Crystal & Symmetry & Case & Method & Remark & Highest zone-center phonon frequency [cm-1] & lab value \\
\hline
anatase HfO$_{2}$ & No. 141 & under 6 GPa & DFT (PBEsol) & without LO-TO splitting & 689 & HfO2 (P21/c) at ambient pressure: highest zone-centre phonon 773 cm⁻¹ (Raman scattering) \\
Cu2 O2 Pb1 & No. 15 & - & PET-MAD-S 1.6 (machine-learned potential) & without LO-TO splitting & 592 & - \\
Au2 Mo1 Pt2 & No. 164 & +2% axial strain in the [1-100] direction & EAM (force field) & without LO-TO splitting & 189 & - \\
beta-cristobalite SiO$_{2}$ & No. 122 & - & non-SCC DFTB (tight binding) & without LO-TO splitting & 1173 & SiO2 (P42/mnm): highest zone-centre phonon 966.2 cm⁻¹ (Raman) \\
post-perovskite MgGeO$_{3}$ & No. 63 & +2.25% axial strain in the [010] direction & DFT (r2SCAN) & without LO-TO splitting & 752 & unstrained MgGeO3 (R-3): highest zone-centre phonon 719 cm⁻¹ (powder, 293 K, Raman spectroscopy) \\
Mg2 Ru1 Sn1 & No. 194 & - & DFT (PBEsol) & without LO-TO splitting & 290 & - \\
FrScS2 & P63/mmc & - & hybrid DFT (HSE06) & without LO-TO splitting & 364 & - \\
ordered K$_{0.5}$Na$_{0.5}$Mg$_{0.25}$Zn$_{0.75}$P & No. 42 & - & hybrid DFT (HSE06) & without LO-TO splitting & 339 & - \\
ScRh2NiB & P4/mmm & +3% biaxial strain in the (110) plane & DFT (PBEsol) & without LO-TO splitting & 592 & - \\
Hf2 Rh1 Ru1 & No. 225 & - & DFT (r2SCAN) & without LO-TO splitting & 171 & - \\
Al5P2AsSb2 & R3m & -3% biaxial strain in the (0001) plane & DFT (PBEsol) & without LO-TO splitting & 438 & - \\
Au1 O6 Sr2 Y1 & No. 225 & - & optPBE-vdW & without LO-TO splitting & 750 & - \\
Al1 La2 O6 Sc1 & No. 187 & - & DFT (r2SCAN) & without LO-TO splitting & 701 & - \\
I2 S1 Sr2 & No. 164 & - & DFT (LDA) & without LO-TO splitting & 222 & - \\
Ca4 O1 S3 & No. 31 & +3.6% shear deformation between [100] and [010] & DFT (r2SCAN) & without LO-TO splitting & 380 & - \\
Ca6 Hf1 O8 & No. 225 & - & HISS & without LO-TO splitting & 646 & - \\
H & No. 205 & under 3 GPa & PET-OMAD-S+D3(BJ) (machine-learned potential) & without LO-TO splitting & 4097 & H2 (P63/mmc) at ambient pressure: highest zone-centre phonon 4150 cm⁻¹ (coherent Raman spectroscopy of the Q1(0) vibron) \\
ordered In$_{0.6}$Al$_{0.4}$P$_{0.8}$Sb$_{0.2}$ & No. 44 & -0.8% axial strain in the [100] direction & SevenNet-0 (machine-learned potential) & without LO-TO splitting & 373 & - \\
As2 Cd1 Sn2 & No. 166 & +4.5% shear deformation between [11-20] and [1-100] & DFT (PBEsol) & without LO-TO splitting & 178 & - \\
Al4 Ga1 In1 P6 & No. 156 & (0001)-plane biaxial strain: -2% & DFT (PBEsol) & without LO-TO splitting & 480 & - \\
ordered CuIn$_{0.5}$Ga$_{0.5}$SeO & No. 42 & - & SevenNet-l3i5 (machine-learned potential) & without LO-TO splitting & 435 & - \\
ordered Cd$_{2}$PbSe$_{2.5}$Te$_{0.5}$ & No. 156 & under 0.5 GPa & DFT (PBEsol) & without LO-TO splitting & 191 & - \\
L12 TiIr$_{3}$ & - & (001)-plane biaxial strain: +1% & DFT (LDA) & without LO-TO splitting & 217 & - \\
C2 Cr1 Mo1 V1 W1 & No. 99 & - & HSEsol & without LO-TO splitting & 671 & - \\